Simulation summary

Within r2SCAN, Rh<sub>2</sub>F<sub>13</sub> (P-1, no. 2) is found to have a largest atomic magnetic moment of 1.31 μ_B, a μ<sub>0M</sub> of 0.00 T and a FM stabilisation energy against the most favourable competing order of -6 meV per magnetic atom.
KMoF<sub>4</sub> (C2/c, no. 15) was studied in HSE06, where its largest atomic magnetic moment equals 1.67 μ_B, its μ<sub>0M</sub> equals 0.00 T and its FM stabilisation energy against the most favourable competing order equals -18 meV per magnetic atom.
SrCoF<sub>4</sub> (I4<sub>1</sub>/a, no. 88) was studied in r2SCAN+U, where its largest atomic magnetic moment equals 2.58 μ_B, its μ<sub>0M</sub> equals 0.00 T and its FM stabilisation energy against the most favourable competing order equals -1 meV per magnetic atom.
Within r2SCAN, Mn<sub>6</sub>FeCuGe (Pmn2<sub>1</sub>, no. 31) is found to have a largest atomic magnetic moment of 3.67 μ_B, a μ<sub>0M</sub> of 0.00 T, an absolute value of the spin polarization at E<sub>F</sub> of 0.0 % and a FM stabilisation energy against the most favourable competing order of -116.3 meV per magnetic atom.
LiMn<sub>2</sub>O<sub>3</sub>(OH)<sub>3</sub> (Cm, no. 8) was studied in r2SCAN, where its largest atomic magnetic moment equals 2.42 μ_B, its μ<sub>0M</sub> equals 0.00 T and its FM stabilisation energy against the most favourable competing order equals -17 meV per magnetic atom.
Sr2EuTaO6 (strontium europium tantalum oxide) (No. 148) was studied in r2SCAN (remark: the magnetic order is undecided), where its largest atomic magnetic moment equals 5.92 μ_B, its μ<sub>0M</sub> equals 0.48 T and its FM stabilisation energy against the most favourable competing order equals 1 meV per magnetic atom.
Within r2SCAN, MgTi<sub>2</sub>H<sub>6</sub> (Immm, no. 71) is found to have a largest atomic magnetic moment of 0.45 μ_B, a μ<sub>0M</sub> of 0.00 T, an absolute value of the spin polarization at E<sub>F</sub> of 0.0 % and a FM stabilisation energy against the most favourable competing order of -14 meV per magnetic atom.
UAu<sub>5</sub> (F-43m, no. 216) was studied in r2SCAN, where its largest atomic magnetic moment equals 2.71 μ_B and its absolute value of the spin polarization at E<sub>F</sub> equals 12 %.
MnClF<sub>2</sub> (I4/mcm, no. 140) was studied in r2SCAN+U+rVV10, where its largest atomic magnetic moment equals 3.41 μ_B, its μ<sub>0M</sub> equals 0.69 T, its absolute value of the spin polarization at E<sub>F</sub> equals 100 % and its FM stabilisation energy against the most favourable competing order equals 59 meV per magnetic atom.
Within r2SCAN, Zr6Co23 (Fm-3m) is found to have a largest atomic magnetic moment of 2.15 μ_B, a μ<sub>0M</sub> of 1.02 T, an absolute value of the spin polarization at E<sub>F</sub> of 23 % and a FM stabilisation energy against the most favourable competing order of 54 meV per magnetic atom.
Within r2SCAN, BaNbS<sub>3</sub> (Pma2, no. 28) is found to have a largest atomic magnetic moment of 0.25 μ_B, a μ<sub>0M</sub> of 0.03 T, an absolute value of the spin polarization at E<sub>F</sub> of 0.0 % and a FM stabilisation energy against the most favourable competing order of 0.0 meV per magnetic atom.
Co2SiO4 (Fd-3m) was studied in r2SCAN+U+rVV10, where its largest atomic magnetic moment equals 2.62 μ_B and its μ<sub>0M</sub> equals 1.04 T. When Co2SiO4 (olivine, Pnma) is measured, the ordered moment is 3.86 μB (single crystal, for Co, 2.5 K, Co1 site (0,0,0), total moment, single-crystal neutron diffraction).
Within r2SCAN, Cu4GeO8 (F-43m) is found to have a largest atomic magnetic moment of 0.94 μ_B, a μ<sub>0M</sub> of 0.00 T and a FM stabilisation energy against the most favourable competing order of -17.5 meV per magnetic atom.
TiV<sub>2</sub>TcO<sub>8</sub> (C2/m, no. 12) was studied in r2SCAN+U, where its largest atomic magnetic moment equals 1.57 μ_B, its μ<sub>0M</sub> equals 0.47 T and its FM stabilisation energy against the most favourable competing order equals 7.1 meV per magnetic atom.
CuHgO<sub>2</sub> (I4<sub>1</sub>/a, no. 88) was studied in r2SCAN, where its largest atomic magnetic moment equals 0.59 μ_B, its μ<sub>0M</sub> equals 0.00 T and its FM stabilisation energy against the most favourable competing order equals -34 meV per magnetic atom.
Within r2SCAN+U+rVV10, Rb<sub>2</sub>AgFeCl<sub>6</sub> (I4/m, no. 87) is found to have a largest atomic magnetic moment of 4.00 μ_B, a μ<sub>0M</sub> of 0.00 T and a FM stabilisation energy against the most favourable competing order of -50 meV per magnetic atom.
Fe<sub>2</sub>O(BO<sub>3</sub>) (Pnma, no. 62) was studied in r2SCAN, where its largest atomic magnetic moment equals 3.63 μ_B, its μ<sub>0M</sub> equals 0.00 T, its absolute value of the spin polarization at E<sub>F</sub> equals 0.0 % and its FM stabilisation energy against the most favourable competing order equals -108 meV per magnetic atom.
Within r2SCAN+U, FeVO4 (P21/c) is found to have a largest atomic magnetic moment of 3.86 μ_B, a μ<sub>0M</sub> of 0.00 T and a FM stabilisation energy against the most favourable competing order of -14 meV per magnetic atom. Measurements on FeVO4 (P-1) find an ordered moment of 4.51 μB (for Fe, the largest of three sites, along the ellipse's major axis, at 2 K, by neutron diffraction).
tripotassium hexafluoronickelate (C2/m, no. 12) was studied in r2SCAN+U, where its largest atomic magnetic moment equals 0.91 μ_B, its μ<sub>0M</sub> equals 0.00 T and its FM stabilisation energy against the most favourable competing order equals -80 meV per magnetic atom.
Within r2SCAN, V<sub>2</sub>SbO<sub>6</sub> (P4<sub>2</sub>/mnm, no. 136) is found to have a largest atomic magnetic moment of 1.21 μ_B, a μ<sub>0M</sub> of 0.37 T, an absolute value of the spin polarization at E<sub>F</sub> of 100 % and a FM stabilisation energy against the most favourable competing order of 7.3 meV per magnetic atom.
Within r2SCANh, cobalt(III) oxyfluoride (Pmn2<sub>1</sub>, no. 31) is found to have a largest atomic magnetic moment of 2.82 μ_B and a μ<sub>0M</sub> of 0.00 T.
Within r2SCAN, Mn2Ni4InSn (P4/mmm) is found to have a largest atomic magnetic moment of 3.86 μ_B, a μ<sub>0M</sub> of 0.99 T, an absolute value of the spin polarization at E<sub>F</sub> of 37 % and a FM stabilisation energy against the most favourable competing order of 71 meV per magnetic atom.
Within PBE, LaUSi<sub>2</sub>Te<sub>6</sub> (P2/c, no. 13) is found to have a largest atomic magnetic moment of 2.53 μ_B, a μ<sub>0M</sub> of 0.00 T, an absolute value of the spin polarization at E<sub>F</sub> of 0.0 % and a FM stabilisation energy against the most favourable competing order of -2 meV per magnetic atom.
Within r2SCAN+U, Sr<sub>3</sub>FeO<sub>5</sub> (Immm, no. 71) (remark: the magnetic order is undecided) is found to have a largest atomic magnetic moment of 3.47 μ_B, a μ<sub>0M</sub> of 0.36 T, an absolute value of the spin polarization at E<sub>F</sub> of 100 % and a FM stabilisation energy against the most favourable competing order of 4 meV per magnetic atom.